Calculated properties

At the Hartree-Fock level, Ba2UCuO6 (I4/m) shows a largest spin moment on one atom of 0.940 μB. According to HSE06+D3, Bi4Te4SeS (P2/m) has a volume of 32.1 Å³ per atom. According to r2SCAN meta-GGA, YTaN2O (Fmmm) has an energy of formation of -2.17 eV per atom. At the BLYP level, hexagonal WC (P-6m2) shows a volume of 10.9 Å³ per atom. Experiment gives it a volume of 10.32 Å³/atom (diffraction). According to PBEsol+SOC, Sc2CrCu9 (P4/mmm) (on the lattice of Sc2CrNi9) has a calculated band gap of 0.00 eV. At the HSE06 hybrid DFT level, B2NP (Pmn2_1) shows a calculated band gap of 1.12 eV. According to rev-vdW-DF2, AgCu5 (P-3m1) has a density of states within about 0.2 eV of the Fermi level of 0.292 states/eV per atom. At the DFT (PBEsol) level, Ag2ZnSiSe2Te2 (C2) (ε_[100] = -2%, uniaxial) shows an energy relative to the unstrained cell of 1.333 meV/atom and a uniaxial stress, positive in tension of -0.754 GPa. According to r2SCAN meta-GGA, Hf5Fe (C2/m) (ε_[001] = +1.5%, uniaxial) has a density of states within about 0.2 eV of the Fermi level of 0.961 states/eV per atom. According to HLE16, CdSb2S4 (R-3m) has a mean electron mass of 0.31 electron masses. According to HSE06 hybrid DFT, PbGeAs2 (Fdd2) has a calculated band gap of 0.00 eV. According to DFT (PBEsol), Zn2InSb2 (P-3m1) has a calculated band gap of 0.00 eV. According to rMS-RPBEl, Pt2PdMn3 (P3m1) (remark: not the ground state; doubtful: it includes the strain energy of another functional's geometry) has an energy of formation of -0.14 eV per atom. At the HSEsol level, V2Sn3Te10 (C2/m) shows a calculated band gap of 0.00 eV. According to r2SCAN meta-GGA, BaCaGeS4 (P2_1/m) has a shortest distance from Ca to its first shell of neighbours of 2.850 Å and a longest distance from Ca to its first shell of neighbours of 2.988 Å. At the r2SCAN+D3(BJ) level, PbF4 (I-43m) (at 2 gigapascals) (remark: doubtful) shows a lattice constant a of 5.073 Å, a mean distance to the nearest neighbour of 2.060 Å and a mean distance from the Pb site to its 4 nearest neighbours of 2.060 Å. At the r2SCAN meta-GGA level, Sn3Si3C4Ge2 (Cm) ((001) biaxial strain, ε = +0.8%) shows a calculated band gap of 0.00 eV. At the r2SCAN meta-GGA level, Pt2NiAl3 (P4/mmm) shows a calculated band gap of 0.00 eV. At the DFT (PBEsol) level, Ba2GaSn2 (Cmc2_1) shows a volume of 35.4 Å³ per atom. According to SevenNet-l3i5 (machine-learned potential), SrCaS2O8 (R-3) has an energy of formation of -2.18 eV per atom. At the r2SCAN+D3(BJ) level, W3S2Se2Te2 (P3m1) ((0001) biaxial strain, ε = -3%) shows a volume of 20.7 Å³ per atom. According to PBEsol+DMFT, Z phase (NbCrN) (biaxially strained by +1.6% in the (100) plane, cell otherwise fixed) has a largest lasting moment of a d shell in the paramagnet of 0.150 μB, a largest instantaneous moment of a d shell of 1.934 μB and a mass enhancement of the quasiparticles of 1.237. According to PET-OMat-S (machine-learned potential), SrCa2Cu9 (R-3m) ((0001) biaxial strain, ε = -3%) has an energy relative to the unstrained cell of 10.05 meV/atom and a mean in-plane stress, positive in tension of -3.435 GPa. According to DFT-LDA, BaCu2P2 (I4/mmm) (remark: doubtful: it includes the strain energy of another functional's geometry) has an energy of formation of -0.59 eV per atom. At the r2SCAN meta-GGA level, CaScAu (P-62m) shows a density of 6.376 g/cm³, a mean distance to the nearest neighbour of 2.905 Å, a lattice constant a of 7.436 Å, a lattice constant c of 4.601 Å and a mean distance from the Ca site to its 12 nearest neighbours of 3.262 Å. At the r2SCAN+D3(BJ) level, C18H10Cl2O2Se2 (P-1) shows a volume of 11.3 Å³ per atom. According to r2SCAN+rVV10, Y4PdAu2Zn (R-3m) (in the Y4PdCu2Zn lattice) has a density of states within about 0.2 eV of the Fermi level of 0.509 states/eV per atom. According to r2SCAN+D3(BJ), GeF4 (I-43m) has an onset of strong absorption (10 per μm) of 6.703 eV, a reflectance at 589 nm of 2.931 %, a refractive index at 589 nm of 1.413, an extinction coefficient at 589 nm of 0.000, a refractive index at 193 nm of 1.673 and an extinction coefficient at 193 nm of 0.024. According to DFT (PBEsol), Sn2Cd3Se2Te3 (C2/m) has a volume of 26.5 Å³ per atom. According to rev-vdW-DF2, TaW3S4Te4 (Pm) has an energy of formation of -0.53 eV per atom. At the DFT (PBEsol) level, La2Sn2O7 (Fd-3m) shows a mean electron mass of 0.35 electron masses. According to PET-MAD-S 1.6 (machine-learned potential), Tl2RbAsF6 (Fm-3m) has a volume of 20.0 Å³ per atom.